Computed values

Crystal & Symmetry & Case & Theory & Remark & Result & experiment \\
\hline
Ag2S3 & R-3m & - & r2SCAN+D3(BJ) & - & cell parameter a 3.664 Å; c 22.61 Å; calculated density 5.911 g/cm^3; mean nearest-neighbour (NN) spacing 2.554 Å; shortest Ag–neighbor distance in the first coordination shell 2.538 Å; maximum distance from Ag to its first-shell neighbors 2.616 Å & - \\
CsCl-type BaO & Pm-3m & - & HISS+SOC & - & m$_e$* 0.44 m0 & BaO (phase not stated): electron mass = 0.86 m_e (500 to 700 K, polaron, Hall mobility) \\
C25H23NSe & C2 & - & rVV10 & doubtful & m$_h$* (harmonic average over directions) 6.095 m0 & - \\
tetragonal La$_2$MoO$_6$ & I$\bar{4}$2m & - & r²SCAN & - & cell parameter a 4.284 Å; c 16.21 Å; calculated density 5.245 g/cm^3; mean nearest-neighbour (NN) spacing 2.060 Å; shortest O–neighbor distance in the first coordination shell 1.768 Å; maximum distance from O to its first-shell neighbors 2.425 Å & a = 4.089, c = 15.99 Å (diffraction) \\
trigonal AgGaP$_2$Se$_6$ & P$\bar{3}$1c & +0.5% (0001) biaxial strain & r2SCANh & - & theoretical band-gap energy 1.45 eV & unstrained AgGaP2Se6 (α, orthorhombic, Pbca): band gap = 2.6 eV \\
monoclinic Nb$_6$Si$_2$BC & C2/m & - & PBEsol & - & E$_f$ -0.68 eV atom⁻¹ & - \\
orthorhombic ZrCoGe & Pnma & +1% strain applied along the [010] axis & HISS & - & mean density of states in a window of roughly ±0.4 eV centred on E$_F$ 0.449 states/eV per atom & - \\
trigonal Pb$_2$Bi$_2$S$_5$ & P$\bar{3}$m1 & P$\bar{3}$m1 ordering, 0% unlike pairs & HSE06 & doubtful: it includes the strain energy of another functional's geometry & E$_f$ -0.22 eV atom⁻¹ & - \\
Y3CuSe6 & P-1 & +1% uniaxial strain along [001] & PBEsol & - & mean density of states in a window of roughly ±0.2 eV centred on E$_F$ 0.224 states/eV per atom; strain-induced change in total energy 0.439 meV atom⁻¹; tension-positive uniaxial stress 0.537 GPa & - \\
Ir5Ni & Cmmm & - & SevenNet-0 (machine-learned potential) & - & E$_f$ 0.02 eV atom⁻¹ & - \\
hexagonal chromium(II) selenide & P6$_3$/mmc & - & HSE06 & - & mean density of states in a window of roughly ±0.2 eV centred on E$_F$ 0.171 states/eV per atom; spin polarisation of the electronic states near the Fermi level 78.90 %; maximum local spin moment 3.804 μB & ordered moment = 2.9 μB (powder, for Cr, in the basal plane, neutron diffraction) \\
cubic SmIr$_3$B & Pm$\bar{3}$m & - & PBEsol & - & E$_f$ -0.39 eV atom⁻¹ & - \\
2H-cesium nickel trifluoride & - & ferromagnetic & HSE06 & - & magnetization M 0.40 μB/atom & CsNiF3 (phase not stated): saturation moment per atom = 0.12 μB (4.2 K, not the form ordering near 2.7 K) \\
monoclinic NaLiScSbS$_4$ & P2/m & - & HSE06 & doubtful & m$_h$* (harmonic average over directions) 0.320 m0 & - \\
monoclinic YSc$_2$AlN$_4$ & Cm & - & r²SCAN & - & bulk elastic modulus 182 GPa & - \\
Si4Ge3Sn & Amm2 & at 1 GPa & r²SCAN & - & cell volume per atom 22.5 Å3/atom & - \\
Pd5Cu & Cmmm & +0.75% biaxial strain in the (001) plane & PBEsol & - & mean density of states in a window of roughly ±0.2 eV centred on E$_F$ 1.355 states/eV per atom; strain-induced change in total energy 0.668 meV atom⁻¹; average of the two in-plane principal stresses (tension taken as positive) 1.201 GPa & - \\
GaNi6Si & P4/mmm & - & MS0 & - & magnetization M 0.20 μB/atom & - \\
tetragonal Fe$_4$CoNi$_{15}$ & P4/mmm & -1% strain applied along the [110] axis & MEAM (force field) & - & cell volume per atom 11.1 Å3/atom & - \\
Mn2CoMg & F-43m & on the lattice of Mn2CoAl & PBEsol & doubtful & mean density of states in a window of roughly ±0.2 eV centred on E$_F$ 1.138 states/eV per atom; ⟨v$_F$⟩ 1.452 10⁵ m/s; spin polarisation of the electronic states near the Fermi level 86.87 %; maximum local spin moment 2.298 μB & - \\
trigonal PbMnWO$_6$ & P312 & 90° spiral spin structure & HSE06 & - & maximum local spin moment 2.959 μB & - \\
monoclinic PtZrSe$_3$Te & Pm & +0.75% strain applied along the [001] axis & HSE06 & doubtful & theoretical direct band gap 0.351 eV & - \\
C5H4N2Se2 & P21/m & at 0.5 GPa & r2SCAN+D3(BJ) & - & cell parameter a 6.701 Å; cell length b 5.592 Å; c 8.179 Å; calculated density 2.781 g/cm^3; mean nearest-neighbour (NN) spacing 1.258 Å; shortest Se–neighbor distance in the first coordination shell 1.849 Å & - \\
orthorhombic W$_3$Mo$_2$ & Fmmm & - & PBEsol & - & cell volume per atom 15.6 Å3/atom & - \\